DFT results

VZnGa2 (P4/mmm)
functional: DFT (LDA)
total magnetic moment per atom: 0.1 μB/atom

Ni₂AlSi (Fm3̄m, cubic), fixed Ru₂AlSi cell
functional: SevenNet-l3i5 (machine-learned potential)
remark: without LO-TO splitting
ω_max(Γ): 245 1/cm

Au₃Pd (P6₃/mmc, hexagonal)
functional: hybrid DFT (HSE06)
calculated band-gap energy: 0.0 eV

Ti₄TaRu₃Al₂ (P4mm, tetragonal)
functional: MACE-MPA-0 (machine-learned potential)
remark: without LO-TO splitting
ω_max(Γ): 317 1/cm

GaBNP (P3m1), -3% biaxial strain in the (10-10) plane
functional: rev-vdW-DF2
calculated band-gap energy: 0.5 eV

Cu2CdSnS2Se2 (C2), -0.75% biaxial strain in the (001) plane
functional: PET-OMAD-S (machine-learned potential)
strain-induced change in total energy: 0.568 meV/atom
average in-plane normal stress (+ tensile, − compressive): -0.569 GPa

Y₂HfZrN₂O₄ (C2, monoclinic)
functional: DFT (r2SCAN)
hole eff. mass (directional harmonic avg.): 1.060 m_e

Hf₂TiN (Immm, orthorhombic)
functional: DFT (LDA)
formation energy from the elements: -1.2 eV atom⁻¹

CaF2-type PtAl₂, [001], [110] shear strain component = +3.38%
functional: DFT (r2SCAN)
near-Fermi-level density of states (DOS, window half-width ≈ 0.2 eV): 0.378 states/eV per atom
mean Fermi velocity ⟨v_F⟩: 10.26 10⁵ m/s
strain-induced change in total energy: 3.035 meV/atom
shear stress: 1.609 GPa

In₃GaAsBi₃ (R3m, rhombohedral), fixed In₃GaAsSb₃ cell
functional: DFT (LDA)
calculated band-gap energy: 0.0 eV

CaTa₂O₆ (P3̄1m, trigonal)
functional: N12-SX
calculated lowest direct bandgap: 6.000 eV

GeO2 (Ima2)
functional: hybrid DFT (HSE06)
calculated band-gap energy: 5.6 eV
experimental value: GeO2 (rutile, P42/mnm): band gap = 4.68 eV

Li₂CuBiS₄ (I4̄2m, tetragonal)
functional: DFT (LDA)
remark: doubtful: it includes the strain energy of another functional's geometry
enthalpy of mixing ΔH_mix from the I4̄2m end members Cu₃BiS₄ and Li₃BiS₄: 10.20 meV/atom

AgAlO2 (I-42d)
functional: r2SCAN+D3(BJ)-ATM
atomic volume: 13 A^3/atom
experimental value: AgAlO2 (P63/mmc): volume = 11.09 Å³/atom (diffraction)

MnIrCoPb (F-43m), at 12 GPa
functional: DFT (r2SCAN)
lowest zone-center optical phonon frequency (negative if imaginary): 165.3 1/cm

Fr2LuAgI6 (Fm-3m)
functional: hybrid DFT (HSE06)
calculated band-gap energy: 3.2 eV

Zr4RhGe (I422)
functional: hybrid DFT (HSE06)
atomic volume: 20 A^3/atom

Ti2AlN (R-3m)
functional: DFT (r2SCAN)
formation energy from the elements: -1.2 eV atom⁻¹

Ga5Al3TeSe7 (P3m1), -2.25% biaxial strain in the (0001) plane, other dimensions held
functional: r2SCAN+D3(BJ)
remark: without LO-TO splitting
ω_max(Γ): 471 1/cm

MgTiTeO₆ (P312, trigonal)
functional: SevenNet-l3i5 (machine-learned potential)
remark: without LO-TO splitting
ω_max(Γ): 633 1/cm

KNa₄CuO₂Se (P4/mmm, tetragonal), under uniaxial strain of -3% in the [001] direction
functional: N12
calculated band-gap energy: 1.6 eV

ScInSe2O6F2 (Pm)
functional: DFT (PBEsol)
remark: without LO-TO splitting
ω_max(Γ): 841 1/cm

In₂Al₂PAs₃ (P4̄m2, tetragonal), (110) plane strained biaxially by +1%
functional: HSE12
lowest zone-center optical phonon frequency (negative if imaginary): 62.32 1/cm

ilmenite LiNbO₃
functional: M06-SX
calculated lowest direct bandgap: 6.248 eV
experimental value: LiNbO3 (R3c): smallest direct gap = 4.12 eV (optical absorption)

BaS₃ (Aea2, orthorhombic), under uniaxial strain of -2.4% in the [010] direction
functional: DD-PBE0+SOC
calculated lowest direct bandgap: 2.663 eV
experimental value: BaS3 (P-421m): optical gap = 2.6 eV (give or take 0.1, at room temperature, from a Tauc plot of transmittance, on a polycrystalline film)

TaHfMo₂P₄ (Pmm2, orthorhombic)
functional: DFT (LDA)
near-Fermi-level density of states (DOS, window half-width ≈ 0.2 eV): 0.347 states/eV per atom

In2Ga3P3As2 (R3m), +0.5% biaxial strain in the (11-20) plane
functional: DFT (PBEsol)
remark: without LO-TO splitting
ω_max(Γ): 357 1/cm

TiTaMo₆ (Amm2, orthorhombic)
functional: hybrid DFT (HSE06)
atomic volume: 16 A^3/atom

Be₂Zn₂TeS₃ (Cm, monoclinic)
functional: DFT (PBEsol)
longitudinal wave speed c_L in a polycrystal: 5.591 km s⁻¹
speed of sound (shear waves, polycrystal): 3.143 km s⁻¹
Debye temperature (elastic): 394.3 K

ZrTiSe4 (P2/m), +1.5% biaxial strain in the (100) plane
functional: r2SCAN+D3(BJ)
lowest zone-center optical phonon frequency (negative if imaginary): -25.18 1/cm

InBi (P4/nmm, tetragonal), (001) plane strained biaxially by +1.6%
functional: hybrid DFT (HSE06)
remark: doubtful
near-Fermi-level density of states (DOS, window half-width ≈ 0.2 eV): 0.233 states/eV per atom
strain-induced change in total energy: 2.749 meV/atom

InGa2P3 (P3m1), +1.6% biaxial strain in the (0001) plane
functional: PBEsol on HSE06 bands + spin-orbit coupling
μ_n (directional avg., T = 300 K): 1850 cm² V⁻¹ s⁻¹
mean mobility of electrons parallel to the strained plane at room temperature: 2083 cm² V⁻¹ s⁻¹
electron drift mobility at room temperature, perpendicular to the strain plane: 1385 cm² V⁻¹ s⁻¹
directionally averaged hole mobility at room temperature: 160.8 cm² V⁻¹ s⁻¹
300 K average hole mobility in the plane of the applied strain: 196.3 cm² V⁻¹ s⁻¹
300 K hole mobility in the direction normal to the strained plane: 89.87 cm² V⁻¹ s⁻¹